Ca3ZrSi2O9 (P21/c): theory against experiment

Density. Calculations give 3.49 g/cm³ with r2SCAN. Experiment gives 3.48 g/cm³ (baghdadite, single crystal, natural, about 11% Ti on Zr site, X-ray density).

Static dielectric constant. Calculations give 10.7 with r2SCAN0, 12.4 with LDA, 11.5 with HSE06, 13.1 with PBE, 13.2 with BLYP, 11.6 with r2SCAN, 11 with HSE06+D3, 11.7 with B3LYP, 13.8 with revPBE, 11.5 with PBE0, 12.6 with PBEsol, 11.4 with r2SCAN+rVV10, 11.4 with r2SCAN+D3 and 14.1 with RPBE. In the lab it is 10.6 (ceramic, at microwave frequency).

Volume. Calculations give 13.08 Å³/atom with PBE0, 12.72 Å³/atom with HSE06+D3, 13.37 Å³/atom with B3LYP, 13.04 Å³/atom with r2SCAN, 12.93 Å³/atom with PBEsol, 12.49 Å³/atom with LDA, 13.09 Å³/atom with HSE06, 13.07 Å³/atom with PBE+D3, 12.76 Å³/atom with HSEsol, 12.98 Å³/atom with r2SCANh, 13.4 Å³/atom with PBE, 12.89 Å³/atom with r2SCAN0, 12.94 Å³/atom with r2SCAN+D4 and 13.86 Å³/atom with RPBE. Measurements give 13.05 Å³/atom (diffraction).